Computed values

Within DFT-PBEsol, BePbSSe (R3m) (remark: without LO-TO splitting) is found to have a highest optical phonon frequency at Γ of 578 cm⁻¹.
Within r2SCAN+rVV10, 1T-SnSe₂ (P3̄m1) (+2.4% biaxial strain in the (0001) plane) is found to have a calculated bandgap energy of 0.69 eV. As measured, unstrained SnSe2 (P-3m1) has a band gap of 1.02 eV.
Within DFT-PBE, rhombohedral Na₂TaNbO₆ (R3) is found to have an effective mass of electrons of 0.63 m_e.
Within DFT-PBE, monoclinic Fe₃CoB₄ (Pm) (-1.5% biaxial strain in the (001) plane) is found to have a magnetic moment of 0.44 Bohr magnetons per atom.
MgHfO3 (R3m) (on the lattice of MgTiO3) was studied in DFT-PBE, where its ⟨dNN⟩ equals 1.938 Å and its mean distance between the hafnium site and the 3 closest atoms equals 1.919 Å.
Within PBE+D3(BJ), Sn2Ge5Si (P3m1) is found to have a density of states N(E) averaged over approximately EF ± 0.2 eV of 0.105 states/eV per atom.
Within AM05, cubic Ag₂LiScCl₆ (Fm3̄m) is found to have a harmonic average of the effective mass of holes over crystal directions of 1.379 m_e.
cubic PtFe (Pm3̄m) was studied in DFT-r2SCAN (remark: not the ground state), where its magnetic moment equals 1.77 Bohr magnetons per atom. Experimentally, PtFe (P4/mmm) has a saturation moment per atom of 1.7 μB (magnetization).
tetragonal TaVN₂ (P4/mmm) was studied in DFT-PBEsol (remark: not the ground state; doubtful), where its volume per atom equals 9.7 Å³ per atom.
SnS2 (Fd-3m) (+1% biaxial strain in the (001) plane, other dimensions held) was studied in HSE06@PBE, where its calculated bandgap energy equals 2.01 eV. In the lab, unstrained SnS2 (P-3m1) shows a band gap of 2.17 eV.
Within DFT-PBE, cubic MgBNi₃ (Pm3̄m) is found to have a theoretical density of 6.063 g cm⁻³, a ⟨dNN⟩ of 2.094 Å, a unit cell dimension a of 3.867 Å and a mean distance between the boron site and the 6 closest atoms of 1.934 Å.
tetragonal In₂PAs (P4̄m2) (+0.75% biaxial strain in the (001) plane) was studied in DFT (LDA) (remark: without LO-TO splitting), where its highest optical phonon frequency at Γ equals 300 cm⁻¹.
trigonal LaAlO₃ (P3m1) was studied in MACE-MPA-0 (machine-learned potential) (remark: doubtful: it relaxed to a cell whose proportions differ from the given one's by over 8%), where its volume per atom equals 13.8 Å³ per atom. When LaAlO3 (Pm-3m) is measured, the volume is 11.11 Å³/atom (diffraction).
Within PET-MAD-S 1.6 (machine-learned potential), orthorhombic SnSiO₄ (Cmmm) is found to have a bulk modulus of 253 GPa.
monoclinic InTaCl₈ (P2) was studied in PET-OMat-S+D3(BJ) (machine-learned potential), where its wavenumber of the lowest-lying optical phonon at the Brillouin zone centre (negative if imaginary) equals 44.22 cm⁻¹.
hexagonal WMoS₂Te₂ (P6̄m2) was studied in rev-vdW-DF2 (remark: without LO-TO splitting), where its highest optical phonon frequency at Γ equals 423 cm⁻¹.